Computed values

Q: What does DFT (r2SCAN) give for SnTi4O10 (P-1)?
A: The formation energy is -3.00 eV/atom.

Q: What does hybrid DFT (HSE06) give for TiZr3Ba4O12 (I4mm)?
A: The formation energy is -3.36 eV/atom.

Q: What does DFT (r2SCAN) give for In2Fe (P4/mmm)?
A: The formation energy is 0.06 eV/atom.

As measured, LaSb (Fm-3m) has a formation enthalpy of -261.1 kJ/mol (300 K, direct-reaction isoperibol calorimetry).
Q: What does r2SCAN+D4 give for B1 lanthanum antimonide?
A: The formation energy is -1.53 eV/atom.